trigonal Cl$_6$MnNi (P$\bar{3}$1m) by rVV10 -> largest spin moment on one atom 2.722 μB
triclinic Ag$_3$Al$_7$GeY$_3$ (P1), well-separated dopants by r2SCAN+SOC (remark: doubtful: it includes the strain energy of another functional's geometry) -> interaction energy of the pair (negative for attraction) 0.079 eV
cubic Fe$_4$HfPd (F$\bar{4}$3m) by MVS -> density of states within about 0.4 eV of the Fermi level 0.716 states/eV per atom, spin polarisation near the Fermi level -55.59 %, largest spin moment on one atom 2.662 μB
tetragonal AgCl$_5$K$_4$ (I4), (110) surface plane, 13.5 Å thick by DFT (LDA) (remark: doubtful: it includes the strain energy of another functional's geometry) -> surface energy 0.3 J/m²
rhombohedral Mg$_2$MnS$_8$Sc$_3$ (R$\bar{3}$m) by PBEsol+DMFT -> largest lasting moment of a d shell in the paramagnet 3.913 μB, largest instantaneous moment of a d shell 4.043 μB
hexagonal Fe$_2$Ga$_2$S$_5$ (P6$_3$/mmc) by rVV10 (remark: not the ground state) -> calculated band gap 0.0 eV
Sc2Zn2O5 (P-3m1) by optPBE-vdW (remark: doubtful) -> hole mass (harmonic mean over directions) 1.339 m_e
TiAg2Al9 (P4/mmm) by r2SCAN+D3(BJ) -> density of states within about 0.4 eV of the Fermi level 0.393 states/eV per atom
monoclinic GaN$_6$Sc$_3$Y$_2$ (C2/m), neutral vacant Sc site (VSc) (site 1 of 2), 36-atom supercell by DFT (PBEsol) (remark: doubtful: it relaxed to a cell whose proportions differ from the given one's by over 8%) -> net spin moment of the cell 0.427 μB, largest spin moment on one atom 0.057 μB
tetragonal NbTiZn$_2$ (P4/mmm), neutral interstitial N atom (N$_{i}$), pure-element reservoirs, 32-atom supercell by r2SCAN+SOC -> formation energy -1.8 eV
orthorhombic Nb$_2$Pd$_5$Ru (Pbam), neutral Ru on the Nb site (RuNb), pure-element reservoirs, 32-atom supercell by DFT (PBEsol) -> formation energy 2.8 eV
trigonal Co$_4$NiPd (P3m1), (11$\bar{2}$0) surface plane, 7.6 Å thick by hybrid DFT (HSE06) (remark: doubtful: it includes the strain energy of another functional's geometry) -> surface energy 1.6 J/m²
orthorhombic Al$_2$CoHf (Cmcm), (001) surface plane, 16.5 Å thick by mBEEF (remark: doubtful: it includes the strain energy of another functional's geometry) -> surface energy 2.2 J/m²
monoclinic La$_2$NbO$_8$Ta (C2), neutral interstitial Ar atom (Ar$_{i}$), 24-atom supercell by hybrid DFT (HSE06) -> largest shift of a host atom 0.321 Å
tetragonal Ag$_7$Cu$_3$ (P4mm), (110) surface plane, 6.0 Å thick by optPBE-vdW -> work function 4.6 eV
cubic Cl$_6$Cs$_2$Zr (Fm$\bar{3}$m), neutral vacant Cs site (VCs), 36-atom supercell by DD-PBE0 (remark: doubtful: the k-mesh, or the interpolation on it, may be too coarse) -> calculated widest gap near the Fermi level 4.931 eV; vs expt.: Cl6Cs2Zr (Fm-3m): optical gap = 4.77 eV (nanostructure, UV-visible absorption onset)
orthorhombic GeMnTi (Ima2) by DFT (PBEsol) -> lattice constant a 7.140 Å, lattice constant b 10.92 Å, lattice constant c 6.326 Å
trigonal Al$_3$CoCu$_2$ (P3m1), (11$\bar{2}$0) surface plane, 6.8 Å thick by DFT (r2SCAN) -> mean distance to the nearest neighbour 2.427 Å, distance between the film's outermost nuclei 5.630 Å, shortest distance between two atoms 2.360 Å
monoclinic Hf$_2$PtS$_2$Se$_2$Te$_2$ (Cm) by r2SCAN+D3(BJ) -> formation energy -1.0 eV per atom
Ir3Zn (I4/mmm), (100) surface, 7.6 Å film by hybrid DFT (HSE06) -> density of states within about 0.2 eV of the Fermi level 0.611 states/eV per atom
Ti2TaNbAl12 (P4/mmm) by DFT (PBEsol) -> formation energy -0.4 eV per atom
Ag2GaAlO4 (I-4) by MACE-MPA-0 (machine-learned potential) -> volume 14 Å³ per atom
tetragonal CdS$_4$Yb$_2$ (I4$_1$/amd), In incorporated on the Cd sublattice (InCd), substituted fraction x = 1/4 by MACE-MPA-0 (machine-learned potential) -> substitution energy -1.4 eV
tetragonal La$_2$Rh$_4$Sb$_3$Y (P$\bar{4}$m2), neutral interstitial O atom (O$_{i}$), pure-element reservoirs, 30-atom supercell by hybrid DFT (HSE06) (remark: doubtful: it includes the strain energy of another functional's geometry) -> formation energy -3.7 eV